orthorhombic BaGa₂Se₂Te₂ [Cccm] | HSE06 | theoretical VBM–CBM gap 1.8 eV
Ag2BiIF4 [P4/mmm], (113) surface | r²SCAN (remark: perhaps lowered by a distortion) | surface energy σ 0.3 J/m²
tetragonal As₂NiPr [P4/nmm] | PBEsol | density ρ 7.55 g cm⁻³ | electronic density of states at the Fermi level N(E_F) 0.88 per eV per atom
rhombohedral Mg₁₅O₄₈RuTi₁₆ [R3] | r²SCAN | volume 10 Å^3/atom
rhombohedral MgSeTeZn [R3m] | HSE06 | ΔH_f -1.0 eV per atom
(010) monoclinic CuNiS₄ surface [P2₁/c], slab: large | r²SCAN | energy of fluorine adsorption with the regularized-restored SCAN (r²SCAN) functional 0.50 eV
cubic Al₃FeNb₂ [P4₃32] | r²SCAN | Fermi velocity (RMS average) 1.06 10⁵ m/s | ω_p,a 1.02 eV | plasma energy along the b direction 1.02 eV | ω_p,c 1.02 eV
tetragonal Al₃Hf₆Pd₄Pt₄Sn₃ [P4̄m2] | r²SCAN | net spin moment 0.0 μ_B/atom
hexagonal C₂NbPTa₂ [P6₃/mmc] | r²SCAN | density ρ 11.17 g cm⁻³ | E_coh per atom 7.53 eV per atom | electronic density of states at the Fermi level N(E_F) 0.486 per eV per atom
Bi3SnO7 [C2221] | HSE06 | theoretical E_g (direct) 0.75 eV
tetragonal AlFe₂Mn [I4/mmm] | r²SCAN | saturation magnetisation μ_0M_s 0.00 T | modulus of the electron spin polarization P(E_F) 0.00 % [lab value: AlFe2Mn (Fm-3m): saturation moment per atom 0.395 μB (magnetization)]
rhombohedral BaS₂Th [R3̄m] | r²SCAN | ΔH_f -2.1 eV per atom